Calculated properties

Calculations on ordered W₀.₅Mo₀.₅Se₂ (P6̄m2, #187) (+3.6% biaxial strain in the (0001) plane) with PBE+D3(BJ) yield a calculated min. direct gap of 1.007 eV. Experiment gives unstrained W0.5Mo0.5Se2 (alloy, P63/mmc) a smallest direct gap of 1.56 eV (optical absorption at room temperature).
Calculations on CuAu-ordered GaAs₀.₅P₀.₅ (P4̄m2, #115) (-4.5% biaxial strain in the (001) plane, other dimensions held) with PBE0@PBE yield a calculated min. direct gap of 2.725 eV. Experimentally, GaAs0.5P0.5 (alloy, F-43m) has a smallest direct gap of 2.04 eV (polycrystal, 1e+17 carriers per cm³, 300 K, electroreflectance).
Calculations on LaYO₃ (P3m1, #156) (-3.6% biaxial strain in the (11-20) plane, other dimensions held) with GW (G0W0 from PBE) yield a calculated min. direct gap of 5.916 eV.
With PBE, we obtain for NaScHf₂O₆ (Amm2, #38) a calculated min. direct gap of 3.588 eV.
With PBEsol, we obtain for alpha-B (R3̄m, #166) (-3% uniaxial strain along [1-100]) a calculated min. direct gap of 1.526 eV. In experiments on B (amorphous), the smallest direct gap is 2.08 eV (298 K, onset of direct absorption, tentative assignment, 0.37 um film, optical absorption).
Calculations on SnC₂O₆ (C2, #5) with LDA yield a calculated min. direct gap of 3.209 eV.
Calculations on ordered Rb₀.₅K₀.₅CaF₃ (Fm3̄m, #225) with PBEsol yield a calculated min. direct gap of 6.303 eV.
With HSE06@PBE, we obtain for Cs₅Sr₂As₃ (I4/mmm, #139) (-0.75% biaxial strain in the (100) plane) a calculated min. direct gap of 0.726 eV.
Calculations on ordered Cd₀.₅Zn₀.₅Te (R3m, #160) (+2% biaxial strain in the (0001) plane, other dimensions held) with LDA yield a calculated min. direct gap of 0.678 eV.
Calculations on Lu₂Ge₂O₅ (P3̄m1, #164) (at 4 GPa) with PBE0@PBE yield a calculated min. direct gap of 2.410 eV.
With r2SCAN, we obtain for AlF₃ (Pm3̄m, #221) (-1% biaxial strain in the (001) plane) a calculated min. direct gap of 9.632 eV. Experimentally, unstrained AlF3 (R-3c) has a band gap of 11.0 eV (approximate value).
Calculations on NaLuS₂ (R3̄m, #166) with HSE06@PBE yield a calculated min. direct gap of 4.435 eV.
With PBEsol, we obtain for InGaAlN3 (P3m1) (at 6 GPa) a calculated min. direct gap of 0.859 eV.
Calculations on NaLiTaNbO6 (R3) (+3% biaxial strain in the (11-20) plane, other dimensions held) with HSE06@PBE yield a calculated min. direct gap of 4.956 eV.
With HSE03, we obtain for LiCuTa₂O₆ (R3, #146) a calculated min. direct gap of 2.216 eV.
With GW (G0W0 from PBE), we obtain for CuAlCl₄ (Cmmm, #65) (at 6 GPa) a calculated min. direct gap of 3.159 eV. As measured, CuAlCl4 (P-42c) at ambient pressure has an optical gap of 4.3 eV (powder, diffuse reflectance edge).
Calculations on ScBa2NbO6 (P4/mmm) (+1.6% biaxial strain in the (001) plane, other dimensions held) with TPSS yield a calculated min. direct gap of 0.840 eV.
With PBE0@PBE, we obtain for h-BN (P6₃/mmc, #194) (-1.6% uniaxial strain along [0001]) a calculated min. direct gap of 5.441 eV. In the lab, BN (hexagonal (layered), P63/mmc) shows a smallest direct gap of 6.42 eV (film, 300 K, photocurrent excitation spectroscopy).
With r2SCANh, we obtain for ordered MoS₀.₇₅Se₀.₇₅Te₀.₅ (P3m1, #156) a calculated min. direct gap of 1.128 eV.
Calculations on ordered CdS₀.₄Se₀.₄Te₀.₂ (I4̄m2, #119) (at 2 GPa) with PBE yield a calculated min. direct gap of 0.600 eV.
With LDA, we obtain for CaF2 (Fm-3m) (+1.2% biaxial strain in the (001) plane) a calculated min. direct gap of 7.117 eV. When unstrained CaF2 (fluorite, Fm-3m) is measured, the smallest direct gap is 11.7 eV (single crystal, Γ15-Γ1 interband transition, above exciton peak, reflection spectra).
With GW (G0W0 from PBE), we obtain for ordered AlP₀.₅As₀.₂₅Sb₀.₂₅ (P4̄2m, #111) (-3.6% uniaxial strain along [110], other dimensions held) a calculated min. direct gap of 0.823 eV.
With LDA, we obtain for ordered GeS₀.₅Se₀.₅ (Pmn2₁, #31) (+2.4% biaxial strain in the (010) plane) a calculated min. direct gap of 1.052 eV. When unstrained GeS0.5Se0.5 (alloy, Pnma) is measured, the smallest direct gap is 1.38 eV (polarised absorption and photoreflectance).
Calculations on Ta₂O₅ (Pmmn, #59) (+1% biaxial strain in the (001) plane, other dimensions held) with PBE yield a calculated min. direct gap of 2.878 eV. Experiment gives unstrained Ta2O5 (Amm2) a band gap of 4.0 eV (powder, diffuse reflectance).
With HSE06@PBE, we obtain for ordered MgS₀.₅Te₀.₅ (P3m1, #156) a calculated min. direct gap of 2.159 eV.
With PBE0, we obtain for TiSiC₂ (P3m1, #156) (+2% biaxial strain in the (0001) plane) a calculated min. direct gap of 2.398 eV.
With r2SCAN, we obtain for cubic PbTiO₃ a calculated min. direct gap of 1.924 eV.
Calculations on ScTlS2 (P63/mmc) with LDA yield a calculated min. direct gap of 1.553 eV.
Calculations on LiTaO₃ (P4/mbm, #127) with PBEsol yield a calculated min. direct gap of 2.666 eV. In the lab, LiTaO3 (R3c) shows a smallest direct gap of 4.9 eV (298 K).
Calculations on Pb₂ZrSnO₆ (Pmm2, #25) with HSE06@PBE yield a calculated min. direct gap of 3.426 eV.
With r2SCAN, we obtain for InSc₃O₆ (Pm, #6) a calculated min. direct gap of 3.308 eV.
Calculations on CdPbSSe (R3m, #160) with PBEsol yield a calculated min. direct gap of 0.836 eV.